Calculated properties

WSSe, sheet, two layers, parallel, S over a hollow by HSE06@PBE => theoretical minimum direct band gap 1.632 eV
face-centered cubic Au by RPBE+D3 => volume per atom 18.4 Å3/atom; vs measured: volume = 16.88 Å³/atom (293 K, diffraction)
MoTe₂, atomically thin sheet by DFT-PBE => conduction band minimum below the vacuum level 3.68 eV
Ti2MoWC2 [P3m1], 1 + 1 superlattice by BLYP (remark: doubtful: it includes the strain energy of another functional's geometry) => ΔHf -0.50 eV atom⁻¹